Relaxed structures from a DFT study of interstitial C in YOF (R-3m)

They can include metastable forms and reference structures, such as a clean host or a free molecule. Learned potentials proposed many of the starting structures, and made any amorphous part.

A periodic cell (CF22O22Y22, charge -2), relaxed in DD-RSH-CAM with forces of up to 0.23 eV/Å left:
67
Lattice="7.5924 -6.5752 0 -7.5924 -2.1917 6.2998 -1.8981 -7.6711 -6.2998" pbc="T T T"
F 0.029 -8.739 -5.561
Y 3.801 -13.117 -4.542
Y -1.886 -9.839 -4.526
Y 1.889 -9.839 -4.532
O -0.016 -10.925 -3.953
O 3.783 -10.94 -3.993
O -1.892 -7.643 -3.963
O 1.878 -7.645 -3.976
O 0.027 -13.123 -2.272
O 5.635 -9.905 -2.261
O -5.621 -9.825 -2.267
O 1.899 -9.842 -2.28
O -3.787 -6.552 -2.267
O 0.009 -6.53 -2.282
O -1.897 -9.833 -2.246
Y -3.775 -10.955 -1.712
Y 3.788 -10.951 -1.713
Y -0.004 -10.946 -1.709
Y -5.692 -7.658 -1.72
Y 5.65 -7.678 -1.736
Y -1.88 -7.632 -1.705
Y 1.883 -7.631 -1.714
Y 0.008 -4.294 -1.728
F -5.694 -12.068 -0.671
F 1.901 -12.021 -0.668
F 0.013 -8.731 -0.719
F -1.854 -5.489 -0.689
F -1.885 -12.006 -0.642
F -7.447 -8.683 -0.575
F -3.784 -8.718 -0.646
F 3.762 -8.744 -0.649
F 1.896 -5.462 -0.646
F 0.053 -2.346 -0.468
F -3.697 -4.408 0.638
F -1.89 -14.237 0.724
F -3.889 -10.975 0.652
F 0.018 -10.927 0.694
F -5.661 -7.594 0.748
F -1.874 -7.64 0.698
F 1.899 -7.63 0.71
F 5.713 -7.646 0.708
F 0.01 -4.424 0.752
F 3.736 -4.326 0.768
Y -1.901 -12 1.781
Y 0.015 -8.785 1.795
Y -7.594 -8.721 1.763
Y -3.828 -8.719 1.754
Y 3.852 -8.734 1.758
Y -1.859 -5.472 1.765
Y 1.884 -5.467 1.772
Y -5.674 -5.424 1.793
O -2.094 -9.872 2.206
O 2.113 -9.866 2.216
O -7.596 -6.531 2.319
O -3.762 -6.54 2.316
O 0.017 -6.502 2.285
O 3.818 -6.543 2.32
O -1.861 -3.269 2.321
O 0.005 -10.148 3.557
O -3.847 -8.733 4.026
O -5.636 -5.531 4.021
O -1.888 -5.452 4.024
C 0.002 -8.784 4.063
Y -3.769 -6.566 4.576
Y 0.01 -6.646 4.554
Y -5.648 -3.302 4.577
F -2.028 -7.579 5.74

A periodic cell (CF22O22Y22, charge -3, net moment 1 μB), relaxed in DD-RSH-CAM:
67
Lattice="7.5924 -6.5752 0 -7.5924 -2.1917 6.2998 -1.8981 -7.6711 -6.2998" pbc="T T T"
F 0.213 -8.624 -5.518
Y -1.89 -9.812 -4.682
Y 1.922 -9.809 -4.551
Y 3.795 -13.102 -4.542
O 0.022 -10.91 -4.004
O 3.767 -10.936 -4.018
O -1.898 -7.613 -3.999
O 1.859 -14.162 -3.931
O 1.968 -7.617 -3.943
O -0.009 -13.074 -2.271
O 5.553 -9.903 -2.348
O -5.629 -9.783 -2.26
O -1.885 -9.807 -2.251
O 1.895 -9.819 -2.289
O -3.787 -6.551 -2.281
O 0.022 -6.608 -2.277
Y -0.008 -10.89 -1.752
Y -3.784 -10.897 -1.742
Y 3.778 -10.935 -1.73
Y 5.839 -7.712 -1.692
Y -5.701 -7.633 -1.71
Y -1.864 -7.628 -1.735
Y 1.934 -7.607 -1.709
Y 0.021 -4.189 -1.707
F -5.655 -12.037 -0.674
F -1.904 -11.991 -0.675
F 1.905 -12.028 -0.69
F 3.779 -8.76 -0.658
F -7.579 -8.684 -0.67
F -3.765 -8.709 -0.65
F 0.04 -8.745 -0.659
F -1.891 -5.44 -0.697
F 1.903 -5.43 -0.668
C 0.015 -2.152 -0.586
F 0.02 -10.938 0.616
F -1.903 -14.182 0.708
F -3.808 -10.927 0.687
F -5.662 -7.638 0.693
F -1.837 -7.606 0.666
F 1.922 -7.588 0.7
F -3.777 -4.382 0.685
F 3.798 -4.369 0.693
F 5.508 -7.497 0.781
F 0.005 -4.512 0.79
Y -1.869 -5.446 1.736
Y -1.826 -11.988 1.799
Y -7.565 -8.752 1.783
Y 0.018 -8.79 1.815
Y -3.782 -8.709 1.774
Y 3.824 -8.697 1.78
Y -5.722 -5.406 1.803
Y 1.882 -5.434 1.757
O -1.963 -9.771 2.24
O 2.005 -9.768 2.251
O -7.569 -6.639 2.256
O -3.734 -6.551 2.275
O 0.018 -6.548 2.322
O -1.892 -3.245 2.3
F 0.017 -10.926 3.122
O 0.017 -8.578 3.983
O -5.522 -5.524 3.952
O -1.87 -5.415 3.998
O -3.787 -8.71 4.05
Y -3.739 -6.559 4.561
Y 0.011 -6.509 4.579
Y -5.806 -3.333 4.612
F -1.858 -7.583 5.639

A periodic cell (CF22O22Y22, charge -4), relaxed in DD-RSH-CAM:
67
Lattice="7.5924 -6.5752 0 -7.5924 -2.1917 6.2998 -1.8981 -7.6711 -6.2998" pbc="T T T"
F 0.22 -8.618 -5.497
Y -1.889 -9.821 -4.724
Y 1.924 -9.811 -4.551
Y 3.802 -13.1 -4.535
O 0.035 -10.921 -4.001
O 3.769 -10.935 -4.018
O -1.907 -7.612 -3.984
O 1.859 -14.144 -3.923
O 1.975 -7.628 -3.946
O 5.561 -9.893 -2.359
O -0.013 -13.076 -2.261
O 1.901 -9.822 -2.288
O -5.577 -9.749 -2.265
O 0.027 -6.655 -2.278
O -3.782 -6.544 -2.277
O -1.88 -9.813 -2.17
Y -0.007 -10.89 -1.759
Y -3.781 -10.898 -1.735
Y 3.794 -10.925 -1.732
Y -5.695 -7.632 -1.704
Y -1.858 -7.633 -1.728
Y 1.938 -7.601 -1.708
Y 5.904 -7.745 -1.64
Y 0.015 -4.114 -1.643
F -5.662 -12.037 -0.672
F -1.927 -12.036 -0.666
F 1.928 -12.03 -0.694
F 3.778 -8.758 -0.657
F -7.582 -8.685 -0.669
F -1.891 -5.436 -0.702
F 1.9 -5.416 -0.651
F -3.767 -8.684 -0.625
F 0.069 -8.736 -0.634
C 0.008 -2.155 -0.608
F 0.016 -10.959 0.527
F -1.913 -14.208 0.711
F -3.821 -10.932 0.673
F -5.669 -7.638 0.694
F -1.824 -7.585 0.663
F 1.937 -7.565 0.703
F -3.759 -4.379 0.675
F 3.804 -4.363 0.692
F 5.496 -7.486 0.802
F 0.001 -4.549 0.812
Y -1.871 -5.447 1.744
Y -1.806 -11.975 1.793
Y -7.571 -8.754 1.803
Y 0.018 -8.806 1.811
Y -3.788 -8.703 1.786
Y 3.831 -8.697 1.8
Y -5.746 -5.394 1.801
Y 1.88 -5.438 1.765
O -1.98 -9.761 2.204
O 2.02 -9.759 2.22
O -7.576 -6.655 2.239
O 0.021 -6.553 2.335
O -3.74 -6.539 2.268
O -1.893 -3.261 2.312
F 0.016 -10.917 2.899
O -5.541 -5.518 3.945
O -3.83 -8.676 4.041
O 0.011 -8.586 3.973
O -1.878 -5.425 4.001
Y -3.758 -6.553 4.557
Y 0.006 -6.526 4.579
Y -5.887 -3.372 4.671
F -1.866 -7.584 5.642
